DFT results

Task: estimate the DD-r2SCANH with spin-orbit coupling result for beta-InSe.
Answer: lowest direct band-to-band transition energy minus band gap in DD-r2SCANH 0.00 eV

Task: estimate the vdW-DF3-opt2 result for Li$_3$H$_2$ (R-3m).
Answer: calculated band gap 0.00 eV

Task: estimate the r2SCAN+rVV10 result for antiperovskite Li$_3$HSe.
Answer: magnetization M 0.00 Bohr magnetons per atom

Task: estimate the r2SCAN result for BeRbF$_3$ (Cmc2$_1$).
Answer: magnetization M 0.00 Bohr magnetons per atom

Q: What does HSE06 give for AuBaH (P4/nmm)?
A: The calculated minimum direct band gap is 1.16 eV.

Q: What does r2SCAN+D4 give for MoHgO$_4$ (I4$_1$/a)?
A: The magnetization M is 0.00 Bohr magnetons per atom.

Q: What does r2SCAN with independent particles and G0W0's gap, at long wavelengths give for CaAs2O6 (P-31m)?
A: The static birefringence Δn (IPA) is 0.048 and the independent-particle refractive index in the long-wavelength limit is 1.77.
Measurements on CaAs2O6 (P-31m) find a refractive index of 1.629 (at 589 nm, least principal value).

Q: What does r2SCAN give for LiNbTe2 (P-3m1)?
A: The solar absorptivity of a planar surface is 65 %, the plasmonic quality factor −ε$_1$/ε$_2$ at 633 nm is 0.00, the reflectance at 633 nm is 32 %, the daylight transmittance at a film thickness of 10 nm is 53 %, the polarization-dependent reflectance difference (633 nm) is 15 points and the middle principal plasma frequency normalised by the highest is 0.97.

Q: What does HSE06 give for ordered K$_{0.5}$Na$_{0.5}$BH$_4$ (P-4m2)?
A: The calculated minimum direct band gap is 7.62 eV.

Task: estimate the r2SCAN+rVV10 result for Zr$_2$CN (P4/mmm).
Answer: mass density 6.92 g/cc, energy above the convex hull of competing phases -3 meV per atom, cohesive energy 7.68 eV per atom and DOS at E$_F$ 0.23 per eV per atom

Task: estimate the r2SCAN result for Pb$_3$Tl (Pm-3m).
Answer: mass density 11.16 g/cc, energy above the convex hull of competing phases 10 meV per atom, cohesive energy 2.64 eV per atom and DOS at E$_F$ 0.59 per eV per atom

Task: estimate the r2SCAN result for VLi$_3$O$_4$ (Pmn2$_1$) (remark: without LO-TO splitting).
Answer: ω$_{max}$(Γ) 852 cm-1
Experimentally, it has a highest zone-centre phonon of 884 cm⁻¹ (powder, infrared absorption).

Task: estimate the r2SCAN+rVV10 result for BaI$_2$·H$_2$O (Pnma).
Answer: highest Γ-point phonon frequency without LO–TO splitting 3676 cm-1, phonon frequency ω of the strongest Raman-active mode with 120 < ω < 400 cm⁻¹ 349 cm-1, scattering efficiency S of the strongest band at Raman shifts from 120 to 400 cm⁻¹ 15.8 10⁻⁹ per cm and steradian, total Raman dS/dΩ (non-LO modes, 120–400 cm⁻¹) 32.1 10⁻⁹ per cm and steradian and peak area of the strongest Raman mode in the 120–400 cm⁻¹ region normalized to the area of the entire spectrum 4 %

Task: estimate the r2SCAN+rVV10 with independent particles and HSE06's gap, at long wavelengths result for CuKCO$_3$ (P2$_1$/m).
Answer: static birefringence Δn (IPA) 0.250 and independent-particle refractive index in the long-wavelength limit 1.79

Task: estimate the HSE06 result for kyawthuite (BiSbO$_4$) (C2/c).
Answer: heat of formation -1.34 eV per atom

Q: What does r2SCAN+D4 give for GeAsSe (Cmc21)?
A: The calculated Kane energy E$_P$ of the lowest direct interband transition is 0.15 eV.

Task: estimate the r2SCAN result for Ca$_4$LiN$_2$F$_3$ (C2/m).
Answer: V/N 14.8 Å³ per atom

Q: What does r2SCAN+rVV10 give for SrAs (P-6m2)?
A: The mass density is 4.40 g/cc, the energy above the convex hull of competing phases is 31 meV per atom and the cohesive energy is 3.77 eV per atom.

Task: estimate the r2SCAN+D4 result for LuHS (P-6m2).
Answer: heat of formation -1.75 eV per atom

Q: What does rev-vdW-DF2 give for ZrSiTe (P-3m1)?
A: The heat of formation is -0.69 eV per atom.

Task: estimate the r2SCAN result for Sn$_2$Mg$_2$Ba (P4/nmm).
Answer: solar absorptivity of a planar surface 49 %, plasmonic quality factor −ε$_1$/ε$_2$ at 555 nm 0.00, reflectance at 555 nm 42 %, daylight transmittance at a film thickness of 10 nm 22 % and polarization-dependent reflectance difference (555 nm) 15 points

Task: estimate the r2SCAN result for TaAcRa$_2$O$_6$ (R-3).
Answer: mass density 9.14 g/cc, energy above the convex hull of competing phases -16 meV per atom and cohesive energy 6.41 eV per atom

Q: What does r2SCAN give for YAuS2 (R-3m)?
A: The magnetization M is 0.00 Bohr magnetons per atom.

Q: What does r2SCAN, harmonic give for Cu$_3$KS$_2$ (P-3m1) (element: K)?
A: The square root of the one-axis MSD of potassium atoms at 298 K calculated with the r²SCAN functional is 0.175 Å.